Calculated properties

Crystal & Space group & Case & Method & Remark & Result & measured \\
\hline
magnesium chloride & P4$_2$/mnm, no. 136 & - & PBE+D3 & - & volume 22.5 Å³ per atom & MgCl2 (P-3m1): volume = 22.68 Å³/atom (diffraction) \\
In$_4$CuAg & I422, no. 97 & - & r2SCAN+D3(BJ) & - & energy of formation -0.01 eV per atom & - \\
ZrHf$_2$S$_6$ & P$\bar{3}$m1, no. 164 & +4.5% [11$\bar{2}$0]/[1$\bar{1}$00] shear strain & DFT-LDA & - & calculated smallest direct gap 1.141 eV & - \\
Fe2Co2PtNi7 & Pmm2 & - & EAM (force field) & - & lowest optical phonon at the zone centre (negative if imaginary) 90.42 cm⁻¹ & - \\
PtSSe & - & free-standing 2D crystal & GGA-PBE & doubtful & electron affinity 4.08 eV & - \\
AlInCdO$_4$ & Imma, no. 74 & - & GGA-PBE & - & calculated band gap 1.39 eV & - \\
MoVSeTe$_3$ & - & free-standing 2D crystal, under an in-plane biaxial strain of +2.4% & GGA-PBEsol & - & mean distance to the nearest neighbour 2.600 Å; height between the outermost atoms 3.585 Å; shortest distance from V to its first shell of neighbours 2.476 Å; longest distance from V to its first shell of neighbours 2.712 Å & - \\
La3Pd3As4 & I-43d & - & GGA-PBEsol & - & volume 21.5 Å³ per atom & - \\
WHf$_4$Si$_5$ & R$\bar{3}$m, no. 166 & under 3 GPa pressure & r²SCAN & - & change in volume -2.117 % & - \\
HfSnS3Se & P3m1 & on the lattice of TiSnS3Se & r2SCAN+D3(BJ) & - & calculated smallest direct gap 1.400 eV & - \\
Hg$_3$Ta & Pm$\bar{3}$m, no. 221 & - & GGA-PBE & - & lowest optical phonon at the zone centre (negative if imaginary) 62.39 cm⁻¹ & - \\
W4Se7Te & Pm & - & PBE+D3(BJ) & - & volume 20.4 Å³ per atom & - \\
AlInO$_3$ & P6$_3$/mmc, no. 194 & - & PBE+D3(BJ) & - & energy of formation -2.31 eV per atom & - \\
GeSc3SbS7 & P3m1 & - & vdW-DF-cx & doubtful: it includes the strain energy of another functional's geometry & energy of formation -1.48 eV per atom & - \\
NbHf$_2$IrO$_8$ & Cmm2, no. 35 & - & GGA-PBEsol & doubtful: it includes the strain energy of another functional's geometry & energy of formation -2.62 eV per atom & - \\
copper(I) selenide & Pn$\bar{3}$m, no. 224 & - & DFT-LDA & - & volume 22.4 Å³ per atom & Cu2Se (F-43m): volume = 16.60 Å³/atom (diffraction) \\
rock-salt hafnium nitride & Fm$\bar{3}$m, no. 225 & - & GGA-PBE & - & volume 11.6 Å³ per atom & volume = 11.53 Å³/atom (diffraction) \\
V$_3$In$_3$N$_8$ & P$\bar{6}$, no. 174 & (0001) biaxial strain, ε = -2.4% & PET-OMat-S+D3(BJ) (machine-learned potential) & - & energy relative to the unstrained cell 9.454 meV/atom; mean in-plane stress, positive in tension -4.287 GPa & - \\
InBaO$_2$I & Cmcm, no. 63 & - & GGA-PBEsol & - & energy of formation -1.90 eV per atom & - \\
Ta$_2$AgNaO$_6$ & R3, no. 146 & - & MACE-MPA-0 (machine-learned potential) & - & shear modulus (Hill average) 70.12 GPa; Young's modulus (Hill average) 179.4 GPa; elastic constant C11 254.6 GPa; elastic constant C12 75.15 GPa; elastic constant C13 87.23 GPa; elastic constant C33 213.8 GPa & - \\
SnVSr$_2$S$_6$ & P$\bar{3}$m1, no. 164 & under 4.5 GPa pressure & GGA-PBEsol & - & net moment 0.10 μB per atom & - \\
TiNi2Au & Fm-3m & - & GGA-PBEsol & - & density 11.49 g/cm³; mean distance to the nearest neighbour 2.571 Å; lattice constant a 5.937 Å; mean distance from the Au site to its 8 nearest neighbours 2.571 Å & - \\
hafnium silicate & I4$_1$md, no. 109 & under 15 GPa pressure & r²SCAN & - & lattice constant a 6.238 Å; lattice constant c 5.903 Å; density 7.824 g/cm³; mean distance to the nearest neighbour 1.779 Å & HfSiO4 (hafnon, zircon type, I41/amd) at ambient pressure: density = 7 g/cm³ \\
Cd5ZnO6 & P2/m & - & GGA-PBE & - & calculated band gap 0.00 eV & Cd5ZnO6 (alloy, Fm-3m): band gap = 1.09 eV (film, ARPES) \\
RuSn2 & P42/mnm & - & GGA-PBE & - & volume 24.9 Å³ per atom & RuSn2 (I4/mcm): volume = 19.37 Å³/atom (diffraction) \\
ordered Cd$_2$Bi$_3$I$_{0.5}$Cl$_{0.5}$ & C2, no. 5 & - & GGA-PBE & - & energy of formation -0.16 eV per atom & - \\
Re2Se3Te & P3m1 & - & PBE+D3(BJ) & - & density 9.956 g/cm³; mean distance to the nearest neighbour 2.550 Å; lattice constant a 3.325 Å; lattice constant c 12.84 Å; mean distance from the Re site to its 6 nearest neighbours 2.573 Å & - \\
TlLa$_3$ & Pm$\bar{3}$m, no. 221 & (001) biaxial strain, ε = +1.2% & r²SCAN & - & density of states within about 0.2 eV of the Fermi level 1.319 states/eV per atom; mean Fermi velocity 2.854 10⁵ m/s; energy relative to the unstrained cell 1.076 meV/atom; mean in-plane stress, positive in tension 0.565 GPa & - \\
VZr$_2$MoN$_4$ & P4mm, no. 99 & - & MACE-MPA-0 (machine-learned potential) & - & elastic constant C11 407.5 GPa; elastic constant C12 221.9 GPa; elastic constant C13 140.9 GPa; elastic constant C33 353.9 GPa; elastic constant C44 -374.9 GPa & - \\
SrEuAsI & R3m, no. 160 & +6.75% [1$\bar{1}$00]/[0001] shear strain & GGA-PBEsol & - & largest spin moment on one atom 6.600 μB; energy relative to the unstrained cell 12.30 meV/atom; shear stress 1.858 GPa & - \\
Hf$_6$CN$_3$ & Pm, no. 6 & (100) biaxial strain, ε = +1.5% & LAK & - & density of states within about 0.2 eV of the Fermi level 0.317 states/eV per atom & - \\
SnCdO$_2$ & P4/nmm, no. 129 & - & RPBE & - & calculated band gap 0.00 eV & - \\